Simulation summary

We ran PBEsol on KLi6BiO6 (R-3m) and found that its atomic volume is 10.7 Å^3/atom. As measured, it has a volume of 10.65 Å³/atom (293 K, diffraction).

When calcium oxide (P63/mmc) (under biaxial strain of +0.75% in the (0001) plane) is calculated with mTASK, the calculated bandgap energy is 5.41 eV. Measurements on unstrained CaO (rocksalt, Fm-3m) find a band gap of 6.9 eV.

We ran PBEsol on YAl2GaN4 (Pmm2) and found that its electron effective mass is 0.53 m₀.

When RhPt2Zn (Cmmm) is calculated with PET-OMat-S (machine-learned potential), the min. optical phonon freq. at Γ (imag. as negative) is 57.93 1/cm.

When Y2AgO2 (I4/mmm) is calculated with LDA, the calculated bandgap energy is 0.00 eV.

We ran BLYP on Ta2CrTiMn2 (C2/m) and found that its density of electronic states g(E) within roughly 0.2 eV on either side of the Fermi level is 0.986 states/eV per atom, its electron spin polarization in an energy window around EF is 26.99 % and its highest spin magnetic moment among all atomic sites is 1.003 Bohr magnetons.

When In6NP4As (R3) (-1% biaxial strain in the (0001) plane) is calculated with PBEsol (remark: without LO-TO splitting), the top zone-centre optical mode is 466 1/cm.

When In3Ga2P4Sb (R3m) is calculated with HSE06, the E_f is -0.28 eV/atom.

When calcium pyroantimonate (C2/m) is calculated with PBEsol, the E_f is -2.05 eV/atom.

We ran evGW0@r2SCAN on SrCaAuSb (F-43m) (+0.75% axial strain in the [100] direction) and found that its calculated bandgap energy is 0.78 eV.

We ran r2SCAN on TiSi2C3 (P3m1) (remark: without LO-TO splitting) and found that its top zone-centre optical mode is 892 1/cm.

We ran MACE-MPA-0 (machine-learned potential) on Ti2WAl5 (Pmm2) and found that its Voigt–Reuss–Hill shear modulus is 64.48 GPa, its VRH Young's modulus is 168.5 GPa, its Voigt-Reuss-Hill Poisson ratio ν_VRH is 0.306, its longitudinal sound velocity vl (polycrystalline) is 6.465 km/s, its speed of sound (shear waves, polycrystal) is 3.417 km/s and its Debye temperature from elastic constants is 455.3 K.

We ran evGW@r2SCAN on BaAg2SnS4 (I222) (-2.4% axial strain in the [010] direction) and found that its calculated direct gap Eg,dir is 2.559 eV.

When Pb2CaAsBr2Cl (P4/mmm) is calculated with r2SCAN, the density of electronic states g(E) within roughly 0.2 eV on either side of the Fermi level is 0.075 states/eV per atom.

When RbAgSe (P4/nmm) is calculated with PBEsol (remark: doubtful), the orientationally averaged effective hole mass (harmonic average) is 0.684 m₀.

When CdGa2PbAs4 (I-42m) is calculated with MACE-MPA-0 (machine-learned potential), the E_f is -0.14 eV/atom.